{"compound": "Rh₂PtSe₅", "space_group": "P2₁/c, no. 14", "method": "r2SCAN+rVV10", "magnetic moment per atom [Bohr magnetons per atom]": 0.0}
{"compound": "Li2Sc3AsS4", "space_group": "R-3m", "method": "r²SCAN", "volumetric mass density [g/cm3]": 3.15, "energy above the convex hull of competing phases [meV/atom]": 12, "cohesion energy [eV/atom]": 4.92}
{"compound": "Nb₂FeO₇", "space_group": "P1̄, no. 2", "method": "r2SCAN+U+rVV10", "largest atomic magnetic moment [Bohr magnetons]": 3.98, "E(lowest non-FM order) − E(FM) [meV per magnetic atom]": -24}
{"compound": "BiSnCdAgSr₂", "space_group": "P3m1, no. 156", "method": "r2SCAN+rVV10", "V/N [Å³ per atom]": 29}
{"compound": "Y2Zr2O7", "space_group": "P1", "system": "(111) surface", "method": "r²SCAN", "remark": "may be polar", "E_surf [J/m²]": 1.2}
{"compound": "Fe₈Mn₃Ho₃B₄", "space_group": "P6/mmm, no. 191", "system": "double counting: fixed, kelvin: 600", "method": "r2SCAN+DMFT at 600 K with a fixed double counting", "remark": "4f levels left out", "smaller of the magnetic-ion shares of the valence and conduction band edge states in DMFT, taken as 0 when no gap exists or a wide band sets it [%]": 0.00}
{"compound": "CoLi₂O₃", "space_group": "Fddd, no. 70", "method": "a test of r2SCAN+U's magnetic order (no splitting calculated)", "remark": "not an altermagnet", "HSE06-calculated average altermagnetic (AM) splitting of opposite-spin bands [eV]": 0.000}
{"compound": "FeNdO₃", "space_group": "Pnma, no. 62", "method": "r2SCAN+U", "E_f [eV/atom]": -2.8, "observed": "formation enthalpy = -1360 kJ/mol (compiled experimental thermochemistry)"}
{"compound": "IrWSe5", "space_group": "P-1", "method": "r2SCAN+rVV10", "V/N [Å³ per atom]": 21}
{"compound": "Pd₃Ni₂(105)", "space_group": "P4/mmm, no. 123", "method": "r²SCAN", "work function [eV]": 4.9}
{"compound": "Ni7Fe22O40", "space_group": "P-1", "method": "the RPA on the spins' coupling (on r2SCAN+U's orbitals)", "energy of antiparallel relative to parallel spins in the random phase approximation [meV per magnetic atom]": -225}
{"compound": "MnPo₂", "space_group": "R3̄m, no. 166", "method": "r2SCAN+rVV10", "largest atomic magnetic moment [Bohr magnetons]": 3.84, "magnetisation μ0M [T]": 0.43, "absolute spin polarisation at the Fermi level [%]": 62, "E(lowest non-FM order) − E(FM) [meV per magnetic atom]": 35}
{"compound": "Zr₃Nd₂N₃", "space_group": "P2/c, no. 13", "method": "r²SCAN", "E_f [eV/atom]": -1.4}
{"compound": "SnRu7O16", "space_group": "Cmmm", "method": "r²SCAN", "bulk modulus B0 [GPa]": 253}
{"compound": "CrSO₄F", "space_group": "C2/c, no. 15", "method": "r2SCAN+U", "bulk modulus B0 [GPa]": 74}
{"compound": "As₄TeO₁₃", "space_group": "Imma, no. 74", "system": "start: HSE06", "method": "GW (G0W0@HSE06)", "calculated band-gap energy [eV]": 4.2}